Computed values

DFT (r2SCAN) gives potassium hafnium oxide (K₂HfO₃) (space group Cmcm, orthorhombic) a rigidity modulus of 20.6 GPa and a modulus of elasticity of 54.9 GPa.
DFT (r2SCAN) gives Mg₃Zn₁₆AlO₂₁H₂₀F₁₉ (space group P1, triclinic) a rigidity modulus of 47 GPa and a modulus of elasticity of 123 GPa.
DFT (r2SCAN) gives tin germanide (SnGe₉) (space group I4̄, tetragonal) a rigidity modulus of 50 GPa and a modulus of elasticity of 121 GPa.
DFT (r2SCAN) predicts that Re₂Ca₂NaCsO₁₀ (space group P2₁/m, monoclinic) has a rigidity modulus of 15 GPa and a modulus of elasticity of 36 GPa.
r2SCAN+rVV10 predicts that ZnGa2Cl4 (space group P21/c) has a rigidity modulus of 5 GPa and a modulus of elasticity of 13 GPa.
DFT (r2SCAN) gives nickel hydride (Ni₈H₇) (space group Fm3̄m, cubic) a rigidity modulus of 77 GPa and a modulus of elasticity of 206 GPa.
DFT (r2SCAN) gives cesium barium oxide (CsBa₄O₄) (space group I4/m, tetragonal) a rigidity modulus of 23 GPa and a modulus of elasticity of 59 GPa.
r2SCAN+rVV10 predicts that half-Heusler CoHfSb has a rigidity modulus of 94 GPa and a modulus of elasticity of 235 GPa. Experiment gives it a Young's modulus of 192 GPa (sound velocities).
r2SCAN+rVV10 gives La₂Sr₂SiTe₂Se (space group R3̄m, rhombohedral) a rigidity modulus of 31 GPa and a modulus of elasticity of 76 GPa.
DFT (r2SCAN) gives K₂SnCl₄ (potassium tetrachlorostannate(II)) (space group Cc, monoclinic) a rigidity modulus of 6 GPa and a modulus of elasticity of 16 GPa.
DFT (r2SCAN) gives MgNb₂O₆ (magnesium niobate) (space group P3̄, trigonal) a rigidity modulus of 66 GPa and a modulus of elasticity of 168 GPa.
r2SCAN+rVV10 gives Ga₁₃As₅O₃₂ (space group P1̄, triclinic) a rigidity modulus of 94 GPa and a modulus of elasticity of 242 GPa.
DFT (r2SCAN) predicts that barium platinum arsenide (BaPtAs₂) (space group Cmcm, orthorhombic) has a rigidity modulus of 29 GPa and a modulus of elasticity of 77 GPa.
r2SCAN+rVV10 predicts that TiTa2Si6 (space group Cmcm) has a rigidity modulus of 93 GPa and a modulus of elasticity of 233 GPa.
DFT (r2SCAN) predicts that the Nb-Co-Al compound NbCoAl (space group Pnma, orthorhombic) has a rigidity modulus of 70 GPa and a modulus of elasticity of 178 GPa.
r2SCAN+U gives Sn₇TiPaCr₈As₇O₄₈ (space group P1, triclinic) a rigidity modulus of 114 GPa and a modulus of elasticity of 291 GPa.